Calculated properties

| Formula | Symmetry | Case | Theory | Remark | Result | experimental value |
|---|---|---|---|---|---|---|
| Sr2Pd | I4/mcm | - | HISS | - | density of states N(E) averaged over approximately EF ± 0.2 eV 0.369 states/eV per atom | - |
| NaNiO2 | P21/c | sheared by +4.5% between the [100] and [010] axes | DFT (PBEsol) | - | density of states N(E) averaged over approximately EF ± 0.2 eV 0.200 states/eV per atom; spin polarisation near the Fermi level 94.74 %; highest spin moment of any atom 0.723 μB; energy relative to the unstrained structure 3.390 meV/atom; τ_shear 2.467 GPa | unstrained NaNiO2 (monoclinic Jahn-Teller distorted layered structure, C2/m): ordered moment 1 μB (powder, for Ni, neutron diffraction) |
| TiIrPt2 | P4/mmm | - | r2SCAN+SOC | - | density of states N(E) averaged over approximately EF ± 0.2 eV 0.570 states/eV per atom | - |
| Mg2CoZn2Cu | C2/m | - | vdW-DF3-opt2 | - | density of states N(E) averaged over approximately EF ± 0.2 eV 0.438 states/eV per atom | - |
| NiCu2 | C2/m | at the lattice parameters of PtCu2 | r2SCAN+rVV10 | doubtful: the average over energy may be far from the value at the Fermi level itself, and can even change the other way | density of states N(E) averaged over approximately EF ± 0.2 eV 0.860 states/eV per atom | - |
| VAl2 | P6/mmm | - | HSE06 hybrid DFT | - | density of states N(E) averaged over approximately EF ± 0.2 eV 0.687 states/eV per atom; mean Fermi speed 2.790 10⁵ m/s | - |
| AuInSn | Ima2 | - | r2SCAN meta-GGA | - | density of states N(E) averaged over approximately EF ± 0.2 eV 0.412 states/eV per atom | - |
| Pt3TeSSe4 | P3m1 | -1% biaxial strain in the (0001) plane | DFT-LDA | - | density of states N(E) averaged over approximately EF ± 0.2 eV 0.233 states/eV per atom | - |
| BaTeSe2 | P4mm | -1% biaxial strain in the (001) plane | LAK | doubtful: the k-points may have missed a band edge, or a crossing of bands | density of states N(E) averaged over approximately EF ± 0.2 eV 0.009 states/eV per atom | - |
| PtB | P63/mmc | - | rev-vdW-DF2 | - | density of states N(E) averaged over approximately EF ± 0.2 eV 0.452 states/eV per atom; mean Fermi speed 5.417 10⁵ m/s | - |
| TaPdAl | I4mm | - | HSE06 hybrid DFT | - | density of states N(E) averaged over approximately EF ± 0.2 eV 0.295 states/eV per atom; mean Fermi speed 5.333 10⁵ m/s; shear modulus (VRH average) 90.07 GPa; Young's modulus (Voigt–Reuss–Hill average) 233.1 GPa; single-crystal elastic constant C11 318.6 GPa; single-crystal elastic constant C12 114.0 GPa | - |
| ordered MoOI0.5Br1.5 | P1 | - | optB88-vdW | doubtful | density of states N(E) averaged over approximately EF ± 0.2 eV 0.480 states/eV per atom; highest spin moment of any atom 0.905 μB | - |
| Co2AlGe2 | P-3m1 | - | DFT-LDA | - | density of states N(E) averaged over approximately EF ± 0.2 eV 0.361 states/eV per atom | - |
| MnVF6 | R-3 | - | r2SCAN+rVV10 | - | density of states N(E) averaged over approximately EF ± 0.2 eV 0.467 states/eV per atom; spin polarisation near the Fermi level 100 %; highest spin moment of any atom 4.132 μB | - |
| ScMg2Sb | P4/mmm | - | r2SCAN meta-GGA | - | density of states N(E) averaged over approximately EF ± 0.2 eV 0.579 states/eV per atom; mean Fermi speed 5.524 10⁵ m/s; unscreened plasma energy averaged over polarisation directions 5.334 eV; Drude ħω_p (ab-plane component) 5.550 eV; Drude plasma energy ħω_p along the c axis 4.873 eV; product of resistivity and electron mean free path, averaged over directions 11.85 10⁻¹⁶ Ω m² | - |
| BaZnCu | P-6m2 | - | LDA (VWN) | - | density of states N(E) averaged over approximately EF ± 0.2 eV 0.644 states/eV per atom; mean Fermi speed 5.350 10⁵ m/s | - |
| PtCoO2 delafossite | - | (10-10) in-plane biaxial strain of +3% | r2SCAN meta-GGA | doubtful: the average over energy may be far from the value at the Fermi level itself, and can even change the other way | density of states N(E) averaged over approximately EF ± 0.2 eV 0.174 states/eV per atom | - |
| Ta2TiMo3 | P4/mmm | - | r2SCAN-L | - | density of states N(E) averaged over approximately EF ± 0.2 eV 1.181 states/eV per atom | - |
| Cd3N2 | P-3m1 | at the lattice parameters of Ca3N2 | HSE06 hybrid DFT | - | density of states N(E) averaged over approximately EF ± 0.2 eV 0.070 states/eV per atom | - |
| Zr3O | R-3c | on the lattice of Zr3N | DFT-LDA | - | density of states N(E) averaged over approximately EF ± 0.2 eV 0.459 states/eV per atom | - |
| Ag2CuSbSe4 | I-42m | at the lattice parameters of Ag2CuSbS4 | r2SCAN meta-GGA | - | density of states N(E) averaged over approximately EF ± 0.2 eV 0.103 states/eV per atom | - |
| Ba3MgO | Pm-3m | (001) in-plane biaxial strain of +2% | SCAN | - | density of states N(E) averaged over approximately EF ± 0.2 eV 0.879 states/eV per atom; energy relative to the unstrained structure 1.198 meV/atom; direction-averaged in-plane stress σip (positive for tension) 0.424 GPa | - |
| In4PNSb2 | Amm2 | - | SCAN+rVV10 | - | density of states N(E) averaged over approximately EF ± 0.2 eV 0.270 states/eV per atom | - |
| Nb3W2Mo2 | R-3m | - | r2SCAN+SOC | - | density of states N(E) averaged over approximately EF ± 0.2 eV 0.516 states/eV per atom | - |
| TiIrRhCd | F-43m | - | r2SCAN+SOC | - | density of states N(E) averaged over approximately EF ± 0.2 eV 0.230 states/eV per atom; mean Fermi speed 3.725 10⁵ m/s | - |
| Ta2AsP | R3m | - | HSE12s | - | density of states N(E) averaged over approximately EF ± 0.2 eV 0.472 states/eV per atom; mean Fermi speed 5.323 10⁵ m/s | - |
| TiMo2Pt | P42/mmc | - | r2SCAN+D3(BJ)-ATM+SOC | - | density of states N(E) averaged over approximately EF ± 0.2 eV 1.149 states/eV per atom | - |
| V3Mo3Sn2 | R32 | - | TM | - | density of states N(E) averaged over approximately EF ± 0.2 eV 0.475 states/eV per atom | - |
| In2Te | C2/m | (001) in-plane biaxial strain of -3% | DFT-LDA | - | density of states N(E) averaged over approximately EF ± 0.2 eV 0.329 states/eV per atom | - |
| Ag5Sn | R32 | at the lattice parameters of Pd5Sn | rSCAN | - | density of states N(E) averaged over approximately EF ± 0.2 eV 0.234 states/eV per atom | - |
| La4BiAsSb2 | P2/m | - | N12 | - | density of states N(E) averaged over approximately EF ± 0.2 eV 0.161 states/eV per atom | - |
| Ca2AuPd | Fm-3m | - | WC | - | density of states N(E) averaged over approximately EF ± 0.2 eV 0.465 states/eV per atom | - |